Simulation summary

ordered Sc0.8In0.2N (space group R-3m, #166), +0.8% isotropic strain within the (0001) plane / PBE / volume 12.0 Å³ per atom
C2GeSi (space group C2/m), at 1.5 GPa / PBE+D3 / volume 11.2 Å³ per atom
sodium vanadium molybdenum oxide (Na2VMoO4) (space group C2/m, #12), +1.5% isotropic strain within the (010) plane / PBEsol (remark: doubtful) / volume 10.4 Å³ per atom
Ga4AlP2Bi3 (space group R3m, #160) / PET-OMat-S (machine-learned potential) / volume 28.3 Å³ per atom
indium gallium aluminum nitride (InGaAlN3) (space group Cc, #9), +2.4% isotropic strain within the (100) plane / PBEsol / volume 12.6 Å³ per atom
body-centered cubic titanium / PBEsol / volume 16.5 Å³ per atom [observed: volume 17.68 Å³/atom (298 K, diffraction)]
NbSiC2 (space group P6_3mc, #186), under an applied pressure of 6 GPa / PET-OMAD-S (machine-learned potential) / volume 11.8 Å³ per atom
ordered In0.4Al0.6P0.2As0.8 (space group Cm, #8) / r2SCAN / volume 24.4 Å³ per atom
lead cadmium tin telluride (PbCdSnTe3) (space group Cm, #8), uniaxially strained by +1.5% along [100] / PET-OMat-S (machine-learned potential) / volume 33.1 Å³ per atom
indium sulphide (space group R-3m, #166) / PET-MAD-S 1.6+D3(BJ) (machine-learned potential) / volume 22.3 Å³ per atom [observed: In2S3 (R-3c): volume 21.83 Å³/atom (diffraction)]
ordered SnSe0.4Te0.6 (space group R-3m, #166), uniaxially strained by -1.2% along [0001] / PBEsol / volume 28.9 Å³ per atom
CuZr intermetallic (space group Cm, #8) / PET-OMat-S (machine-learned potential) / volume 17.5 Å³ per atom
hafnium niobium oxide (HfNbO4) (space group P-4m2, #115) / MACE-MPA-0 (machine-learned potential) / volume 11.1 Å³ per atom
magnesium germanium nitride (space group R-3m, #166), uniaxially strained by +0.8% along [0001] / PET-MAD-S 1.6 (machine-learned potential) / volume 9.4 Å³ per atom
zirconium tantalum tungsten nitride (ZrTaWN3) (space group P3m1, #156) / PBEsol / volume 10.7 Å³ per atom
willemite-II trisilicon tetranitride / PET-OMAD-S (machine-learned potential) / volume 9.6 Å³ per atom [observed: Si3N4 (P63/m): volume 10.39 Å³/atom (150 K, diffraction)]
PtTe2 (space group P-3m1) / r²SCAN+rVV10 / volume 25.0 Å³ per atom [observed: volume 24.43 Å³/atom (diffraction)]
Hf8Al4CN3 (space group P-3m1, #164) / r2SCAN / volume 15.8 Å³ per atom
In2GaP2As (space group Imm2, #44) / r2SCAN / volume 24.7 Å³ per atom
AuCoSn2 (space group P3m1) / PBEsol / volume 19.1 Å³ per atom
Ti2CuAl intermetallic (space group Pmmm, #47) / r2SCAN / volume 15.0 Å³ per atom
InBNP (space group P3m1, #156) / PBE+D3(BJ) / volume 14.0 Å³ per atom
TiSnSe4 (space group P3m1), +2.25% uniaxial strain along [0001] / PBE+D3(BJ) / volume 23.9 Å³ per atom
FeGeSi (space group Fmmm, #69) / PBEsol / volume 12.9 Å³ per atom
Cd3S2Se (space group C2/m), -2.4% biaxial strain in the (001) plane / PBEsol / volume 20.2 Å³ per atom
B3ScAl2N6 (space group P31m, #157) / PET-MAD-S 1.6 (machine-learned potential) / volume 8.8 Å³ per atom
CdZnO2 (space group Pmc21) / PBE / volume 14.6 Å³ per atom
ordered GaP0.25As0.75 (space group Amm2, #38), -3% isotropic strain within the (001) plane / PET-OMat-S (machine-learned potential) / volume 22.2 Å³ per atom
zinc(II) selenide (space group P4/nmm, #129) / PBE+D3(BJ) / volume 21.5 Å³ per atom [observed: ZnSe (F-43m): volume 22.55 Å³/atom (diffraction)]
L12 AuCu3 (space group Pm-3m), +1% uniaxial strain along [001] / EAM (force field) / volume 13.0 Å³ per atom [observed: unstrained AuCu3 (Pm-3m): volume 13.08 Å³/atom (diffraction)]
SmFe3Al9 intermetallic (space group C2/m, #12) / PBE / volume 15.3 Å³ per atom
ordered Sn0.5Ge0.2Si0.3 (space group R3m, #160), uniaxially strained by +1.5% along [0001] / GFN1-xTB (tight binding) / volume 28.0 Å³ per atom